First-principles data

| Formula | Space group | System | Functional | Remark | Result | measured |
|---|---|---|---|---|---|---|
| Ca4Ti2SiGeO12 | I4/mmm | - | PBEsol | - | maximum phonon frequency at Γ (simulation cell) 933.2 1/cm | - |
| Ag3Ni | P4/mmm | - | PBE | doubtful | D(E) averaged from about 0.2 eV below to about 0.2 eV above EF 0.559 states/eV per atom | - |
| WC-type NbN | P-6m2 | P substituting for N, 1 in 18 | PBEsol | - | D(E) averaged from about 0.4 eV below to about 0.4 eV above EF 0.143 states/eV per atom | - |
| Al2GaSb3 | Cc | - | WC | doubtful: it includes the strain energy of another functional's geometry | E_form -0.12 eV atom⁻¹ | - |
| Hf2Ge | I4/mcm | neutral Hf-site vacancy, supercell of 24 atoms, under hafnium-rich conditions | PBE | doubtful: it includes the strain energy of another functional's geometry | formation energy 3.85 eV | - |
| L12 Pd3Ti | - | Ti-site Hf, sublattice concentration 1/8 | PBEsol | - | lattice constant a 3.880 Å; average bond length at the dopant site (12 nearest neighbors) 2.771 Å; change in cell volume per atom 0.870 % | - |
| V2C | P-3m1 | - | PBEsol | - | cell volume per atom 10.6 Å3/atom | V2C (Pbcn): volume = 10.99 Å³/atom (diffraction) |
| Sn2SiGe3 | P3m1 | neutral Sn-site vacancy (site 1 of 4), supercell of 36 atoms | HSE06 | - | calculated highest occupied to lowest unoccupied eigenvalue gap 0.000 eV; max. atomic spin moment ms 0.002 μ_B | - |
| cubic perovskite TiSrO3 | - | - | PBEsol | - | calculated band gap 1.79 eV | band gap = 3.25 eV (cubic perovskite) |
| Sb3GaSe3STe2 | - | sheet | r2SCAN+D3(BJ) | doubtful | electron affinity (EA) 4.53 eV | - |
| Co2Ta | Fd-3m | Co-site Fe, sublattice concentration 1/16 | PBEsol | - | lattice constant a 6.643 Å; average bond length at the dopant site (6 nearest neighbors) 2.336 Å; change in cell volume per atom 0.220 % | - |
| SnSSe | P3m1 | free-standing 2D crystal, thickness 1 layer | PET-MAD-S 1.6 (machine-learned potential) | doubtful: it includes the strain energy of another functional's geometry | E_form -0.43 eV atom⁻¹ | - |
| MoTaCN | P-6m2 | C-site B, dopant: B, 25% | PBEsol | - | D(E) averaged from about 0.4 eV below to about 0.4 eV above EF 0.523 states/eV per atom | - |
| MnFeNi2 | I-4m2 | (100) surface, 7.0 Å film | PBEsol | not the ground state; doubtful | D(E) averaged from about 0.2 eV below to about 0.2 eV above EF 1.206 states/eV per atom; spin polarization P close to the Fermi level -30.21 % | - |
| ZnCdMg6O8 | P2/m | - | r2SCAN | - | calculated widest gap in the density of states around EF 3.438 eV; calculated highest occupied to lowest unoccupied eigenvalue gap 3.438 eV | - |
| CdMgSe2(110) surface | I-42d | 17.0 Å thick film | PBEsol | - | average nearest-neighbor distance ⟨dNN⟩ 2.563 Å; height difference between the highest and lowest nuclei in the film 15.32 Å; shortest interatomic distance 2.506 Å | - |